DFT-r2SCAN run on Ga2PAs (space group P3m1), (11-20) slab, 7.9 Å film finished: computed Eg (direct) = 2.131 eV; vs expt.: GaP0.5As0.5 (alloy, F-43m): smallest direct gap 2.04 eV (polycrystal, 1e+17 carriers per cm³, 300 K, electroreflectance)
DFT-PBEsol run on Zn2BeS2Se (space group Imm2) finished: cell volume per atom = 18 Å3/atom
DFT-HSE06 run on TiHfO4 (space group Pmma), (100) slab, 5.8 Å film finished: computed electronic band gap = 3.8 eV; vs expt.: TiHfO4 (orthorhombic, Pbcn): optical gap 3.42 eV (film, as deposited, indirect allowed transition, XPS Hf:Ti 0.48:0.52, optical absorption)
DFT-PBEsol run on zinc-blende SiGe (space group F-43m), (110) surface, 15.7 Å film, hydrogen-capped finished: nucleus-to-nucleus film thickness excluding hydrogen atoms = 13.65 Å, shortest distance between non-H atoms = 2.382 Å
DFT-PBEsol run on CoFeNbSi (space group F-43m), (110) slab, 6.2 Å film finished: N(E) within ~0.2 eV of EF = 0.823 states/eV per atom, spin polarization ratio near the Fermi energy = -7.90 %
PW91 run on AlN, (10-10) surface slab, about 14 Å thick, with In for the outermost Al finished: electron affinity (EA) = 4.0 eV
r2SCAN+D3(BJ) run on Nb2SSe3 (space group P3m1), neutral Nb-site vacancy (next to 6 Se), 24-atom cell, from the pure elements finished: energy of formation = 4.6 eV
SevenNet-l3i5 (machine-learned potential) run on CdZnMgO3 (space group Cm) finished: incompressibility = 111 GPa
HSE06@PBE run on chalcopyrite MgSiN2 (space group I-42d), (110) slab, 9.8 Å film finished: computed Eg (direct) = 4.141 eV; vs expt.: MgSiN2 (Pna21): smallest direct gap 6.35 eV (film, optical transmittance)
DFT-PBE run on rock-salt SnSe (space group Fm-3m), (110) slab, 4.2 Å film finished: VBM depth below vacuum = 4.8 eV; vs expt.: SnSe (orthorhombic (GeS-type, Pnma)): ionisation energy 4.92 eV ((100) face, XPS secondary cut-off)
DFT-PBEsol run on SnSi3 (space group C2/m), (100) surface, 13.2 Å film, hydrogen-capped finished: electron affinity (EA) = 3.8 eV
DFT (LDA) run on PdPtSi2 (space group Pmn21) finished: cell volume per atom = 15 Å3/atom
r2SCAN+rVV10 run on ZnMgSiO4 (space group Imma), substitutional Cu impurity at the Zn site, 1 in 4 finished: total magnetic moment per cell = 1 Bohr magnetons, largest atomic spin magnetic moment = 0.681 Bohr magnetons
DFT-r2SCAN run on BiGaNiIr (space group Pmn21), (100) slab, 7.8 Å film finished: average nearest-neighbor distance = 2.485 Å, geometric slab thickness excluding atomic radii = 7.007 Å, shortest interatomic contact = 2.401 Å
RPBE run on Ga2AlPAs2 (space group I-4m2), neutral Al-on-P antisite, under +2% of biaxial strain in the (001) plane (on the ordered crystal's own axes), 30-atom cell, from the pure elements (remark: doubtful: it includes the strain energy of another functional's geometry) finished: energy of formation = 2.6 eV
DFT-PBEsol run on 2H-GaSb, (10-10) slab, 3.8 Å film (remark: doubtful: it includes the strain energy of another functional's geometry) finished: γ_surf = 0.4 J m⁻²